Computed values

L12 Fe3Pt in Pm-3m / GGA-PBE / net magnetic moment 2.17 μB/atom; vs measured: saturation moment per atom 2.24 μB (Cu3Au type, 0 K, ordered state)
Mn2NCl in P3m1, spins alternating (11-20) planes / HSE03 / net magnetic moment 0.00 μB/atom
intermetallic Ni2AlFe in #123 / PW91 / net magnetic moment 0.84 μB/atom
vanadium platinum selenide VPt2Se6 in #164 / DFT-LDA / net magnetic moment 0.14 μB/atom
L21 CrFe2Si / WC / net magnetic moment 0.50 μB/atom; vs measured: saturation moment per atom 0.5125 μB (polycrystal, 5 K, saturation magnetisation)
MnFe6Co in P4/mmm, P4/mmm order with 0% unlike pairs / revPBE / net magnetic moment 2.08 μB/atom
niobium tungsten chromium nitride NbW3CrN5 in #156, (0001) plane strained biaxially by -1.5% / GGA-PBE / net magnetic moment 0.06 μB/atom
Li2NiFeF7 in Imma / PBE+U / net magnetic moment 0.27 μB/atom